DFT results

[HSE06@PBE] GeSi2N4 (P21/m, #11), (010) surface, 7.5 Å slab: computed direct gap E_g,dir = 2.108 eV
[HSE06+D3(BJ)] In3NP2 (P3m1, #156), (11-20) surface, 5.9 Å slab: computed direct gap E_g,dir = 1.588 eV
[PBE] SrCaPBr (P4/mmm, #123) (remark: doubtful: the gap is so narrow that the bands may be crossed or inverted): computed direct gap E_g,dir = 0.043 eV
[HSE06] Pb4SSe3 (P4/mmm, #123), (110) surface, 9.1 Å slab: computed direct gap E_g,dir = 1.262 eV
[HSE06@PBE] Li3AlGa2S6 (C2, #5), sheet, thickness of 3 layers: computed direct gap E_g,dir = 3.175 eV
[HSE06@PBE] ZnAs (Pbca), (100) surface, 8.6 Å film: computed direct gap E_g,dir = 1.462 eV
[WC] YScN2 (P4/mmm, #123), (110) surface, 7.1 Å slab (remark: doubtful: the gap is so narrow that the bands may be crossed or inverted): computed direct gap E_g,dir = 0.087 eV
[PBE+D3] Li2TeO3 (C2/c), sheet, 1 layer: computed direct gap E_g,dir = 4.191 eV
[PBE] Bi2Sb2Se3Te3 (Cm, #8), (010) surface, 8.4 Å slab: computed direct gap E_g,dir = 0.972 eV
[r2SCAN+rVV10] 3R-molybdenum(IV) selenide (R3m, #160), sheet, thickness of 4 layers: computed direct gap E_g,dir = 1.428 eV; vs experiment: bulk MoSe2 (P63/mmc): smallest direct gap = 1.42 eV (bulk)
[HSE06@PBE] CsRbI2 (R-3m, #166): computed direct gap E_g,dir = 4.704 eV
[HSE06@PBE] sphalerite zinc monoselenide: computed direct gap E_g,dir = 2.371 eV; vs experiment: band gap = 2.6 eV (0 K)
[GLLB-SC] SiGe (Imm2), (010) surface, 5.9 Å film, hydrogen-capped: computed direct gap E_g,dir = 2.399 eV
[HSE06] In2AsSb (P3m1, #156), (11-20) surface, 8.9 Å slab: computed direct gap E_g,dir = 1.572 eV; vs experiment: InAs0.50Sb0.50 (alloy, zinc blende, F-43m): band gap = 0.11 eV (film, 5 K, magneto-infrared transmission)
[LDA] Na2ClBr (R-3m, #166), (11-20) surface, 4.0 Å slab: computed direct gap E_g,dir = 4.053 eV
[optB86b-vdW] orthorhombic calcium dibromide: computed direct gap E_g,dir = 4.553 eV